DFT results

LDA gives CdZnSSe (P3m1) a mean atomic volume of 22.6 Å3/atom.

r²SCAN+rVV10 predicts that L21 HfNi2Ga has a mean atomic volume of 13.5 Å3/atom. As measured, it has a volume of 13.81 Å³/atom (diffraction).

r²SCAN predicts that Ag (Fm-3m) (-1.5% biaxial strain in the (001) plane) has a mean atomic volume of 17.1 Å3/atom. When unstrained Ag (Fm-3m) is measured, the volume is 16.87 Å³/atom (diffraction).

PET-OMat-S (machine-learned potential) gives rhombohedral aluminum carbide (R-3m) (8 GPa) a mean atomic volume of 11.1 Å3/atom. When Al4C3 (R-3m) at ambient pressure is measured, the volume is 11.42 Å³/atom (diffraction).